DFT results

crystal & space group & system & method & remark & electron affinity [eV] & experiment \\
\hline
Al3BN4 & - & sheet & r2SCAN meta-GGA & - & 2.06 & - \\
M'-TaYO4(0 1 0) slab & - & film thickness 5.5 Å & DFT (PBE) & - & 2.96 & - \\
MgCd2Te3 & P3m1 & (11-20) surface, 9.3 Å film & r²SCAN+D4 & - & 3.65 & - \\
1T-HfS2 & - & sheet, 3-layer slab & HSE06@PBE & - & 4.84 & - \\
ordered K0.5Na0.5H & - & (110) film, parent-cubic {100} orientation, thickness of about 10 Å, with replacement of the outermost potassium by thallium & LAK & - & 1.51 & - \\
sellaite (MgF2) & - & (1 0 0) face, film thickness 9.4 Å & PBEsol+D3 & - & 2.91 & - \\
CdHgSSe & R3m & (11-20) surface, 6.4 Å film & DFT-LDA & - & 4.48 & - \\
In2TeSe & R3m & sheet, 2 layers & DFT-LDA & doubtful & 4.48 & - \\
ordered Ga0.5Al0.5N(11-20) slab & R3m & film thickness 7.8 Å & PBE+D4 & - & 3.65 & - \\
GaIn2P3(1 0 0) slab & I-4m2 & film thickness 6.1 Å & DFT (PBE) & - & 4.67 & - \\
alpha-GeTe & R3m & (11-20) surface, 10.4 Å film & HSE06@PBE & - & 4.07 & GeTe (R3m): electron affinity 4.2 eV (2e+20 carriers per cm³, from Al-Al2O3-GeTe junction, tunnelling) \\
K3P & P63/mmc & (0001) surface, 14.6 Å film & DFT (PBEsol) & - & 1.63 & - \\
polar orthorhombic HfO2(1 0 0) slab & Pca21 & film thickness 10.5 Å & HSE06@PBE & - & 2.37 & HfO2 (phase not stated): electron affinity 2.5 eV \\
Ga2TeSe & R3m & sheet, 3 layers & PBE+D3 & doubtful & 4.84 & - \\
AlGa2AsSb2 & - & (010) film, ~9 Å slab cut parallel to the {100} planes of the tetragonal parent structure & DFT (PBE) & - & 3.91 & - \\
Al2InTlBr8 & P-1 & sheet, 2-layer slab & HSE06@PBE & - & 3.72 & - \\
GaAl3N4 & P3m1 & (11-20) surface, 6.3 Å film & HSE06@PBE & - & 2.95 & - \\
α-AlLiO2(11-20) slab & - & film thickness 8.4 Å & r²SCAN+D4 & - & 1.92 & - \\
Ga3P2As(11-20) slab & P3m1 & film thickness 7.8 Å & HSE06@PBE & - & 3.86 & - \\
β-V2Mn2O7(0 1 0) slab & C2/m & film thickness 12.8 Å & DFT-LDA & - & 4.70 & V2Mn2O7 (phase not stated): electron affinity 3.9 eV (intrinsically n-doped film, UPS and optical gap) \\
Al3PAs2(1 0 0) slab & I-4m2 & film thickness 5.9 Å & DFT-LDA & - & 5.33 & - \\
ordered Ga0.5Al0.5Te & P3m1 & sheet, 1L & PBE+D3 & doubtful & 3.30 & - \\
Al5N2P2As(11-20) slab & R3m & film thickness 5.4 Å & DFT (PBEsol) & - & 4.66 & - \\
rock-salt CaTe & Fm-3m & (001) surface, 15.7 Å film & r2SCAN meta-GGA & - & 2.82 & CaTe (Fm-3m): electron affinity 3.53 eV (temperature dependence of conductivity and thermionic emission) \\
SiO2 & - & (001) film, about 7 Å thick, with S for the outermost O & PBE+D3 & - & 4.18 & - \\
beta-Ga2O3(1 0 0) slab & C2/m & film thickness 17.9 Å & PBE+D3 & - & 4.79 & electron affinity 4 eV (single crystal, (100) face, photoemission spectroscopy) \\
ScHO2 & Cmc21 & sheet, 2-layer slab & optB88-vdW & - & 1.10 & - \\
ordered Hf0.5Zr0.5S2(1 0 0) slab & I-4m2 & film thickness 5.1 Å & DFT (PBE) & - & 4.95 & - \\
Zn2CdS3(1 0 0) slab & I-4m2 & film thickness 5.9 Å & PBE+U & - & 3.87 & - \\
Cs2O(0 0 1) slab & Pnnm & film thickness 10.5 Å & HSEsol & - & 0.96 & Cs2O (phase not stated): electron affinity 0.6 eV (layer in Ag-O-Cs photocathode) \\
GeO2 & - & (001) film, ≈11-Å-thick layer & PBE+D3(BJ) & - & 6.03 & - \\
InP(1 1 0) slab & - & film thickness 10.5 Å & revTPSS & - & 4.07 & electron affinity 4.4 eV ((110) face, derived from the photoelectric threshold) \\